We ran GGA-PBE on the rock-salt AsLa(110) surface (space group Fm3̄m, #225) (6.6 Å film) and found that its density of states within about 0.2 eV of the Fermi energy is 0.550 states/eV per atom.
We ran GGA-PBE on LuScTa2O8 (space group P2) and found that its cell parameter a is 4.902 angstrom, its unit-cell parameter b is 5.753 angstrom and its unit cell dimension c is 5.181 angstrom.
We ran LAK on Ru substituting for Fe (next to 4 Co and 8 Ni) in Fe2Co3Ni3 (space group P4mm) (25% Ru) and found that its density of states within about 0.4 eV of the Fermi energy is 0.592 states/eV per atom, its spin polarisation of the electronic states near the Fermi level is -55.34 %, its net spin magnetization integrated over the cell is 25.62 μB and its highest spin magnetic moment among all atomic sites is 3.109 μB.
We ran r²SCAN+D3(BJ) on a freestanding sheet of HgPbTe₂ (space group P3m1, #156) (1 layer) and found that its CBM depth below vacuum is 4.68 eV.
When the CdInO₄Sc(112̄0) surface (space group R3m, #160) (5.1 Å film) is calculated with PBE0, the calculated minimum vertical band gap is 3.710 eV.
We ran MACE-MPA-0 (machine-learned potential) on the Al_Zn defect in ordered Mg₀.₅Zn₀.₅O (space group R3̄m, #166) (1 in 7) and found that its substitution energy is -1.86 eV.
We ran DFT-LDA on the B_C defect in CO₄Si (space group C222₁, #20) (1 in 4) (remark: doubtful) and found that its net spin magnetization integrated over the cell is 0.000 μB and its highest spin magnetic moment among all atomic sites is 0.000 μB.
When Mn₂S₃Zn (space group Immm, #71) is calculated with GGA-PBEsol (remark: not the ground state), the B_0 is 67 GPa.
When CoCu₂S₄ (space group Imma, #74) is calculated with r²SCAN, the density of states within about 0.4 eV of the Fermi energy is 0.607 states/eV per atom and the mixing enthalpy with respect to Fd3̄m Co₃S₄ and Fd3̄m Cu₃S₄ is -85.97 meV per atom.
When a neutral W vacancy in a sheet of WS2 (36-atom cell) is calculated with HSE, the CBM depth below vacuum is 5.23 eV.
We ran PW91 on Pb₄Se₄SnTe (space group R3m, #160) (remark: doubtful: it includes the strain energy of another functional's geometry) and found that its formation energy from the elements is -0.51 eV/atom.
We ran GGA-PBE on F₆Mg₂NaRb (space group P4/mmm, #123) and found that its mixing enthalpy with respect to Pm3̄m RbMgF₃ and Pm3̄m NaMgF₃ is 6.489 meV per atom.
When a neutral Ti-on-Zr antisite in ZrTi3Si4 (space group Pm) (32-atom cell, from the pure elements) is calculated with DFT-LDA (remark: doubtful: it includes the strain energy of another functional's geometry), the ΔE_f is 0.54 eV.
We ran PBE+D3 on BiS₃Sb (space group R3m, #160) (remark: doubtful: it includes the strain energy of another functional's geometry) and found that its formation energy from the elements is -0.36 eV/atom.
When the neutral V_Se defect in CdMnSSe (space group R3m, #160) (32-atom cell) is calculated with r²SCAN, the density of states within about 0.4 eV of the Fermi energy is 0.041 states/eV per atom, the net spin magnetization integrated over the cell is 0.000 μB and the highest spin magnetic moment among all atomic sites is 4.333 μB.
We ran GGA-PBE on BaPSe₃ (space group P2₁/c, #14) and found that its atomic volume is 30.2 Å³ per atom. In experiments on BaPSe3 (P21/c), the volume is 28.68 Å³/atom (diffraction).
We ran PET-OMAD-S (machine-learned potential) on the neutral Cᵢ defect in rock-salt HfN (space group Fm3̄m, #225) (32-atom cell, Hf-rich) and found that its ΔE_f is 4.50 eV.
When the AlInN₆Sc₄(010) surface (space group Cmmm, #65) (20.2 Å film) is calculated with PET-MAD-S 1.6+D3(BJ) (machine-learned potential), the surface energy γ is 1.49 J/m².
We ran r²SCAN+D3(BJ) on a sheet of MoW3S8 (space group R3m) (1 layer) and found that its ionization potential is 5.96 eV.
When GaInSSe (space group R3m, #160) is calculated with rSCAN, the electron effective mass m* is 0.15 mₑ.
We ran GGA-PBEsol on the B₂FeNi(010) surface (space group Amm2, #38) (5.7 Å film) and found that its surface energy γ is 3.30 J/m².
We ran MACE-MPA-0 (machine-learned potential) on Ag₃Au₂Eu (space group Cmmm, #65) and found that its shear sound speed (polycrystalline) is 1.559 km s⁻¹ and its Θ_D (elastic) is 186.3 K.
We ran GGA-PBE on GaAlSbAs (space group Pm) and found that its polycrystalline longitudinal sound velocity is 4.607 km s⁻¹, its shear sound speed (polycrystalline) is 2.669 km s⁻¹ and its Θ_D (elastic) is 295.0 K.
We ran DFT-LDA on Ag₂As₂S₃SeTe₂ (space group Cm, #8) (remark: doubtful: the cell and its end members may not have kept one structure) and found that its mixing enthalpy with respect to Cm Ag₂As₂S₃Te₃ and Cm Ag₂As₂S₃Se₃ is 6.911 meV per atom.
When the PtSi₂Ta(100) surface (space group Pmn2₁, #31) (3.5 Å film) is calculated with GGA-PBEsol, the density of states within about 0.2 eV of the Fermi energy is 0.852 states/eV per atom.
When emplectite BiCuS₂ is calculated with PET-OMat-S (machine-learned potential), the formation energy from the elements is -0.29 eV/atom. Experiment gives it a formation enthalpy of -138.2 kJ/mol (298 K, EMF).
We ran DFT-LDA on the neutral V_P defect (site 2 of 5) in ordered Ga₀.₂Al₀.₈P (space group Cm, #8) (30-atom cell, from the pure elements) (remark: doubtful: it includes the strain energy of another functional's geometry) and found that its ΔE_f is 3.82 eV.
We ran GGA-PBE on the SiTi(010) surface (space group Cmmm, #65) (4.1 Å film) (remark: doubtful: it includes the strain energy of another functional's geometry) and found that its surface energy γ is 1.00 J/m².
When the LiMgPdSn-type CoFeSiV(110) surface (4.0 Å film) is calculated with GGA-PBEsol, the magnetic moment is 0.05 μ_B/atom.
When the Si_N defect in Al₂Ga₂NP₃ (space group C2, #5) (1 in 4) is calculated with PBE+D3(BJ) (remark: doubtful: it includes the strain energy of another functional's geometry), the substitution energy is 3.36 eV.
When the N_O defect (site 3 of 6) in O₅TaV (space group Pmm2, #25) (5% N) is calculated with r²SCAN, the calculated largest eigenvalue gap in the neighborhood of the Fermi level is 0.252 eV and the calculated highest occupied to lowest unoccupied eigenvalue gap is 0.252 eV.
When a sheet of FeI2 (space group P-3m1) (3 layers) is calculated with LDA (VWN) (remark: not the ground state), the magnetic moment is 1.33 μ_B/atom.